First-principles data

| Compound | Symmetry | Case | Theory | Calculated minimum direct band gap [eV] | experimental value |
|---|---|---|---|---|---|
| BN (boron nitride) | #42 | - | GW (G0W0@PBE) | 6.226 | BN (hexagonal (layered), P63/mmc): smallest direct gap 6.42 eV (film, 300 K, photocurrent excitation spectroscopy) |
| GeC (germanium carbide) | #166 | +2.4% biaxial strain in the (0001) plane | HSE06@PBE | 2.051 | - |